formula	symmetry	experiment	functional	calculated band gap Eg [eV]
Ag1 F6 Ga1 Tl2	Fm-3m	-	r2SCAN	3.2
As1 Cl3 Tl6	R-3c	-	HSE06	0.5
Al2 Ga1 In1 P4	I-42m	-	HSE06	2.3
Se3 Sn1 Zr1	R-3	Se3 Sn1 Zr1 (orthorhombic needle-like phase, Pnma): band gap = 1.07 eV (powder, diffuse reflectance)	r2SCAN+rVV10	0.4